DFT results

hexagonal WC, +2.25% isotropic strain within the (10-10) plane by r2SCAN -> cell volume per atom 10.8 A^3/atom; vs experiment: unstrained WC (P-6m2): volume 10.38 Å³/atom (300 K, diffraction)
TaWGe in #156 by PBEsol -> bulk modulus 180 GPa
zinc-blende SiC, at 8 GPa by PBE -> G$_{H}$ 193.9 GPa, Hill Young's modulus E$_{H}$ 459.6 GPa, elastic constant C$_{11}$ 415.0 GPa, elastic constant C$_{12}$ 157.2 GPa, elastic constant C$_{44}$ 255.1 GPa; vs experiment: SiC (3C, F-43m) at ambient pressure: C11 399 GPa (Brillouin spectroscopy); SiC (F-43m) at ambient pressure: C44 236 GPa; SiC (zinc blende (3C, beta), F-43m) at ambient pressure: C12 142 GPa (quoted earlier experiment); SiC (β, F-43m) at ambient pressure: Young's modulus 466 GPa (CVD material, approximate value); SiC (β, ZnS type, F-43m) at ambient pressure: shear modulus 168 GPa
AlNbC$_{2}$ in #156 by r2SCAN -> mean density of states in a window of roughly ±0.2 eV centred on E$_{F}$ 0.119 states/eV per atom
Ti2AlN in P63/mmc, -0.5% biaxial strain in the (0001) plane by PBEsol -> lattice constant a 2.950 Å, unit-cell edge length c 13.57 Å, D$_{calc}$ 4.441 g/cm^3, mean nearest-neighbour distance 2.246 Å, minimum first-shell coordination distance d$_{min}$ of Ti 2.058 Å, d$_{max}$ from Ti to its first coordination shell 2.058 Å; vs experiment: unstrained Ti2AlN (211 MAX phase, P63/mmc): a = 2.989, c = 13.614 Å; unstrained Ti2AlN (hexagonal H phase, P63/mmc): density 4.29 g/cm³ (calculated from lattice parameters)
Na$_{2}$LiRh$_{3}$O$_{6}$ in #12 by PBEsol -> bulk modulus 129 GPa
BaSr2Hg3 in P-3m1 by LDA -> formation energy -0.61 eV/atom
hexagonal close-packed Zn, +2.4% isotropic strain within the (0001) plane by r2SCAN -> cell volume per atom 14.4 A^3/atom; vs experiment: unstrained Zn (P63/mmc): volume 15.21 Å³/atom (diffraction)
RhPtTi$_{2}$ in #123 by r2SCAN -> cell volume per atom 15.2 A^3/atom
ordered Cs$_{0.75}$Li$_{0.25}$F in #221 by PBEsol -> cell volume per atom 24.0 A^3/atom
TaV in #221 by PBE -> mean density of states in a window of roughly ±0.4 eV centred on E$_{F}$ 1.533 states/eV per atom
rock-salt NaCl in #225, ε_[110] = +1.6%, uniaxial by LDA -> calculated band gap 4.71 eV; vs experiment: unstrained NaCl (Fm-3m): band gap 8.97 eV
B$_{2}$NP in #115, -0.5% isotropic strain within the (001) plane by MS2 -> calculated band gap 1.66 eV
Cd$_{2}$HgSeTe$_{2}$ in #119 by r2SCAN -> hole effective mass m$_{h}$* harmonically averaged over directions 0.096 m0
antifluorite Li$_{2}$Te, uniaxial strain ∥ [111]: +2.4%, transverse dimensions constant by LDA -> calculated lowest direct band-gap energy E$_{dir}$ 2.952 eV
Mo3Ag in Pm-3m by r2SCAN -> calculated band gap 0.00 eV
face-centered cubic Zr by LDA -> mean density of states in a window of roughly ±0.2 eV centred on E$_{F}$ 1.432 states/eV per atom, average Fermi velocity 5.093 10⁵ m/s, free-carrier plasma energy averaged over all directions 6.926 eV, direction-averaged ρλ 5.644 10⁻¹⁶ Ω m²
NiCuAl2 in P4/mmm by PBEsol -> cell volume per atom 12.2 A^3/atom
CsZnCl$_{3}$ in #221 by r2SCAN (remark: doubtful) -> hole effective mass m$_{h}$* harmonically averaged over directions 1.298 m0
B1 CaS, ε_[001] = -1%, uniaxial by PBEsol -> D$_{calc}$ 2.702 g/cm^3, mean nearest-neighbour distance 2.788 Å, minimum first-shell coordination distance d$_{min}$ of Ca 2.788 Å, d$_{max}$ from Ca to its first coordination shell 2.820 Å, average lateral strain 0.145 %; vs experiment: unstrained CaS (oldhamite, Fm-3m): density 2.58 g/cm³ (298 K)
NaCl-type KBr by PBE+D4 -> cell volume per atom 36.2 A^3/atom; vs experiment: volume 35.94 Å³/atom (diffraction)
zinc-blende CdTe in F-43m, +2.4% biaxial strain in the (001) plane by GW (G0W0 from PBE) -> calculated lowest direct band-gap energy E$_{dir}$ 1.237 eV; vs experiment: unstrained CdTe (F-43m): band gap 1.51 eV (single crystal, 300 K, optical absorption)
YB$_{2}$C$_{2}$ in #127 by r2SCAN -> formation energy -0.59 eV/atom
C54 TiSi$_{2}$, at 6 GPa by PBEsol -> mean density of states in a window of roughly ±0.2 eV centred on E$_{F}$ 0.353 states/eV per atom, free-carrier plasma energy averaged over all directions 5.251 eV, direction-averaged ρλ 11.91 10⁻¹⁶ Ω m²; vs experiment: TiSi2 (Fddd) at ambient pressure: plasma energy 4.2 eV (Drude fit to optical constants)
NaCaAs in #129 by PET-OMAD-S+D3(BJ) (machine-learned potential) -> formation energy -0.74 eV/atom
B2 RuGa by r2SCAN -> elastic constant C$_{44}$ 123.8 GPa, free-carrier plasma energy averaged over all directions 7.587 eV, direction-averaged ρλ 5.849 10⁻¹⁶ Ω m², Poisson's ratio (Voigt–Reuss–Hill average) 0.300, polycrystalline longitudinal sound velocity 5.897 km/s, transverse elastic wave velocity in the polycrystal 3.153 km/s
C in #227, ε_[001] = +0.8%, uniaxial by GLLB-SC -> electron band mass 0.38 m0; vs experiment: unstrained C (diamond, Fd-3m): electron mass 0.386 m_e (single crystal, conductivity, time-resolved cyclotron resonance)
half-Heusler LiInSi by PBEsol (remark: without LO-TO splitting) -> maximum zone-center phonon frequency (no LO-TO splitting) 293 cm-1
CSi$_{7}$ in #115 by SCAN -> mean density of states in a window of roughly ±0.2 eV centred on E$_{F}$ 0.029 states/eV per atom
Be4TeS3 in P-43m by PBE -> calculated band gap 3.07 eV
zinc-blende BP by revPBE -> hole effective mass m$_{h}$* harmonically averaged over directions 0.281 m0
ScAuAl in P63mc by PET-OMat-S (machine-learned potential) -> elastic constant C$_{44}$ 42.22 GPa, Poisson's ratio (Voigt–Reuss–Hill average) 0.288, polycrystalline longitudinal sound velocity 4.360 km/s, transverse elastic wave velocity in the polycrystal 2.378 km/s, Debye temperature (elastic) 298.3 K